Task: estimate the r2SCAN fit to orders, Monte Carlo result for half-Heusler LiMnAs (transition: Néel).
Answer: Néel temperature by the fit to orders 125 K
In experiments on LiMnAs (P4/nmm), the Néel temperature is 373.8 K (by neutron diffraction, on a powder).

Q: What does r2SCAN+U fit to orders, Monte Carlo give for CsCoFeO₄ (space group P312, No. 149)?
A: The Néel temperature by the fit to orders is 1376 K.

Q: What does r2SCAN+U fit to orders, Monte Carlo give for Fe₂OF₄ (space group I4/mmm, No. 139)?
A: The Néel temperature by the fit to orders is 515 K.

Task: estimate the r2SCAN+U fit to orders, Monte Carlo result for AlCr₃O₆ (space group P2, No. 3) (transition: Néel).
Answer: Néel temperature by the fit to orders 144 K